Ta₂NiGe(001) surface [P2₁/m], 13.1 Å thick layer
functional: HSE12
computed bandgap: 0.00 eV

tetragonal SrTiO3 [I4/mcm], Pt substituting for Ti, 1 in 8
functional: r²SCAN+rVV10
computed largest gap near EF: 2.147 eV
computed electronic gap between occupied and empty levels: 2.147 eV
experimental value: undoped SrTiO3 (perovskite, I4/mcm): band gap 3.22 eV (single crystal, 8 K, photoluminescence)